TaNiPt2 [Pmmn] by r2SCAN+rVV10 => heat of formation -0.70 eV/atom
hexagonal GaNi [P6/mmm] by r²SCAN => photon-energy span of the hyperbolic band 0.00 eV, CIELAB chroma C*$_{ab}$ 8, L* value 82, a* 2, b* component in CIE L*a*b* color space 8, lowest of the three principal plasma energies 3.07 eV
BaN2 [Pnma] by r2SCAN+D3 => lowest of the three principal plasma energies 3.25 eV, integrated solar absorptance A$_{sol}$ of an optically flat surface 30 %
CaLaInBr6 [P-6] by r2SCAN, of the electrons alone, at long wavelengths => index of refraction (n) 2.115, optical anisotropy Δn 0.048
orthorhombic Sb$_2$O$_3$ [Pmn2$_1$] by r2SCAN+rVV10 => magnetic moment per atom 0.00 μB per atom
Ga2S3 [Cm], no spin by r2SCAN+rVV10 => mean atomic volume 19.2 Å3/atom; vs experiment: Ga2S3 (Cc): volume 21.34 Å³/atom (294 K, diffraction)
triclinic ZrY$_2$O$_5$ [P$\bar{1}$] by r²SCAN => heat of formation -3.81 eV/atom
rhombohedral RbCs$_3$O$_2$ [R$\bar{3}$m] by HSE => calculated bandgap energy 2.03 eV